As measured, GaP (F-43m) at ambient pressure has a density of 4.13 g/cm³ (theoretical density). As measured, GaP (P63mc) has a = 3.839, c = 6.34 Å (nanostructure, powder X-ray diffraction). We ran DFT (r2SCAN) on 2H-gallium phosphide (under an applied pressure of 2 GPa) and found that its lattice parameter along the a axis is 3.814 Å, its lattice parameter c is 6.293 Å, its calculated density is 4.219 g/cm3, its average nearest-neighbor distance ⟨d$_{NN}$⟩ is 2.341 Å, its min. Ga–1NN distance is 2.341 Å and its first-shell Ga bond distance (max.) is 2.351 Å.
We ran DFT (r2SCAN) on LuNaTe$_{2}$ [P$\bar{3}$m1, no. 164] (remark: doubtful) and found that its conduction-band effective mass is 0.62 m_0.
We ran QSGW on indium niobate [Cmmm, no. 65] and found that its calculated energy gap is 4.64 eV.
We ran vdW-DF-cx on La6MoO12 [R-3] (at 8 GPa) and found that its calculated direct band gap is 2.457 eV.
When AlTaW$_{2}$ [P4$_{2}$/mmc, no. 131] is calculated with PET-OMAD-S (machine-learned potential), the heat of formation is -0.08 eV per atom.
We ran rVV10 on hafnium ditelluride [P$\bar{3}$m1, no. 164] (under an applied pressure of 1 GPa) (remark: without LO-TO splitting) and found that its highest-frequency Γ mode without LO–TO splitting is 173 cm^-1.
When ZnMgLi$_{2}$N$_{2}$ [R3m, no. 160] is calculated with DFT (PBEsol), the lowest Γ-point phonon frequency excluding acoustic modes (imaginary reported as negative) is 199.6 cm^-1, the orientation-averaged phonon thermal conductivity at 300 K is 7.947 W/m-K, the lattice thermal conductivity perpendicular to the c axis at 300 K is 7.824 W/m-K, the c-axis lattice thermal conductivity at 300 K is 8.194 W/m-K, the orientation-averaged phonon thermal conductivity at 300 K for isotopically pure material is 8.155 W/m-K and the relative permittivity ε$_{r}$ (electronic contribution, averaged over directions) is 5.928.
We ran EAM (force field) on Ti2MoNi [P4/mmm] and found that its mean atomic volume is 15.5 Å^3/atom.